Formula & Space group & System & observed & Functional & Result \\
\hline
SrGeSe$_{3}$ & R32 & - & - & HSE03 & computed energy band gap 0.00 eV \\
K$_{2}$Zn$_{6}$O$_{7}$ & P4$_{2}$/mnm & -0.75% biaxial strain in the (100) plane & unstrained K2Zn6O7 (P42nm): volume 13.20 Å³/atom (diffraction) & r2SCAN & atomic volume 13.0 Å³/atom \\
B2 LiAg & - & +2% uniaxial strain along [110], other dimensions held & - & PBEsol & min. optical phonon freq. at Γ (imag. as negative) 319.8 1/cm \\
W$_{2}$GeSi$_{3}$ & Imma & at 3 GPa & - & PBE & electronic density of states near the Fermi level (within about 0.4 eV) 0.167 states/eV per atom \\
O3-NaNiO$_{2}$ & R-3m & at 5 GPa & - & PBE & magnetic moment 0.25 μB/atom \\
CdZnO2 & Pmmm & - & - & LDA & atomic volume 11.8 Å³/atom \\
RuRhCo$_{2}$ & C2/m & +2% biaxial strain in the (100) plane & - & PET-OMat-S (machine-learned potential) & atomic volume 12.9 Å³/atom \\
W$_{3}$NbGe$_{2}$Si$_{6}$ & C2/m & - & - & PBE & E$_{f}$ -0.26 eV per atom \\
Ta$_{2}$V$_{3}$Si & P6$_{3}$/mmc & +1.5% biaxial strain in the (0001) plane & - & r2SCAN & electronic density of states near the Fermi level (within about 0.4 eV) 1.008 states/eV per atom; E$_{strained}$ − E$_{unstrained}$ 5.856 meV/atom; mean in-plane stress σ$_{∥}$ (positive = tensile) 3.879 GPa \\
CoCl$_{2}$ & - & 2D slab, +1.5% uniaxial strain along a shortest lattice vector & - & PBE & min. optical phonon freq. at Γ (imag. as negative) 148.1 1/cm \\
Na2V3S6Te & P-62m & - & - & PBEsol & E$_{f}$ -1.04 eV per atom \\
YGaSn & P-62m & - & - & AM05 & electronic density of states near the Fermi level (within about 0.2 eV) 0.391 states/eV per atom \\
Al$_{4}$NPSb$_{2}$ & R3m & at 1 GPa & - & r2SCAN & cell parameter a 3.917 Å; cell length c 39.16 Å; D$_{calc}$ 3.795 g/cm^3; ⟨d$_{NN}$⟩ 2.293 Å \\
Sc$_{3}$C$_{2}$Br & P-3m1 & on the lattice of Sc3C2Cl & - & TASK & average electron effective mass 0.49 mₑ \\
PbHg2ZnTe4 & Pmm2 & - & - & SevenNet-0 (machine-learned potential) & E$_{f}$ -0.29 eV per atom \\
MgZnO$_{2}$ & Cm & -1% biaxial strain in the (010) plane & - & PBEsol & first-shell Zn bond distance (max.) 1.994 Å; (010) out-of-plane strain 1.107 % \\
GaSi2VO8 & I-4m2 & - & - & PBE & computed direct band gap 1.430 eV \\
hexagonal TaSi$_{2}$ & - & - & bulk modulus 192.5 GPa (295 K, resonant ultrasound spectroscopy) & r2SCAN+rVV10 & B$_{0}$ 199 GPa \\
RuNi & P4/mmm & - & - & PBEsol & E$_{f}$ 0.16 eV per atom \\
TiCoSi & P-62m & +1% biaxial strain in the (0001) plane & - & SevenNet-0 (machine-learned potential) & atomic volume 13.1 Å³/atom \\
La$_{2}$AgCuSi$_{2}$ & P-6m2 & +1.6% uniaxial strain along [0001] & - & PBEsol & atomic volume 22.0 Å³/atom \\
zinc-blende ZnSe & F-43m & +2% biaxial strain in the (001) plane, other dimensions held & - & RPBE & E$_{strained}$ − E$_{unstrained}$ 6.524 meV/atom; mean in-plane stress σ$_{∥}$ (positive = tensile) 1.986 GPa \\
InGa$_{3}$P$_{2}$As$_{2}$ & Pmm2 & +1% biaxial strain in the (001) plane, other dimensions held & - & PBEsol & ⟨d$_{NN}$⟩ 2.440 Å; smallest first-neighbour distance of arsenic 2.458 Å; first-shell As bond distance (max.) 2.603 Å \\
BaTi2HfO6 & I-42m & - & - & SevenNet-0 (machine-learned potential) & E$_{f}$ -2.94 eV per atom \\